DFT results

When CFKO3Sr (P-6m2) is measured, the optical gap is 6.36 eV (single crystal, UV transmission cut-off wavelength). CFKO<sub>3</sub>Sr [P-6m2] was studied in WC, where its computed E<sub>g</sub>^dir equals 4.352 eV. BaZn2As2 [P-3m1] (-2% biaxial strain in the (0001) plane) was studied in HSE06, where its computed E<sub>g</sub>^dir equals 0.953 eV and its median energy of optical transitions equals 3.802 eV. Ba<sub>2</sub>O<sub>6</sub>SeZn [Fm-3m] (uniaxial strain ∥ [001]: +1.2%) was studied in HSEsol, where its computed E<sub>g</sub>^dir equals 1.058 eV. CS<sub>2</sub> [P4<sub>2</sub>/mnm] (under an applied pressure of 2 GPa) was studied in GW (G0W0@r²SCAN), where its computed E<sub>g</sub>^dir equals 4.908 eV.